Computed values

Formula, Symmetry, System, Method, Calculated smallest direct gap [eV], lab value
2H-MoTe₂, "P6₃/mmc, hexagonal", uniaxial strain ε = -1% along [112̄0], HSE06@PBE, 1.443, unstrained MoTe2 (P63/mmc): smallest direct gap 1.03 eV (room-temperature photoluminescence)